DFT results

PET-MAD-S 1.6 (machine-learned potential) predicts that GaN8Sc4Y3 in Pmmm, No. 47 (+1% uniaxial deformation along [100]) has an average volume per atom of 12.5 Å³ per atom.
PBE+D3(BJ) gives PbSiP2 in R3m (-0.8% biaxial strain in the (0001) plane) an average volume per atom of 25.1 Å³ per atom.
PET-OMat-S (machine-learned potential) predicts that Ag3Cu2Fe2Ga in Pmmm, No. 47 has an average volume per atom of 14.6 Å³ per atom.
r²SCAN gives Cu12SbSn3 in Pmm2, No. 25 an average volume per atom of 14.2 Å³ per atom.
SCAN gives CGe5 in P3m1, No. 156 an average volume per atom of 19.4 Å³ per atom.
GGA-PBE gives As2CoMn in Pmn21, No. 31 an average volume per atom of 13.8 Å³ per atom.
PET-OMAD-S (machine-learned potential) gives MoN3Nb2 in P-6m2, No. 187 (under 4 GPa) an average volume per atom of 10.3 Å³ per atom.
SevenNet-l3i5+D3(BJ) (machine-learned potential) gives Al2BiO6Sc in I-42m, No. 121 an average volume per atom of 10.0 Å³ per atom.
GGA-PBEsol gives AsGaIn3P3 in R3m, No. 160 an average volume per atom of 24.7 Å³ per atom.
GGA-PBEsol gives Li2FeMn3O8 in R3m an average volume per atom of 9.5 Å³ per atom.
LDA gives BCCr in P-6m2, No. 187 an average volume per atom of 7.0 Å³ per atom.
PET-MAD-S 1.6 (machine-learned potential) predicts that Al2As6Ga3In in Cm, No. 8 has an average volume per atom of 23.8 Å³ per atom.
GGA-PBE gives CoCuHf2Sn2 in P3m1, No. 156 an average volume per atom of 18.9 Å³ per atom.
Experiment gives BiClO (P4/nmm) a volume of 18.52 Å³/atom (diffraction). LDA predicts that tetragonal BiClO has an average volume per atom of 17.7 Å³ per atom.
LDA predicts that Ge3N4 in P31c, No. 159 has an average volume per atom of 12.0 Å³ per atom.
GGA-PBEsol predicts that KAl2Ga in F-43m has an average volume per atom of 21.3 Å³ per atom.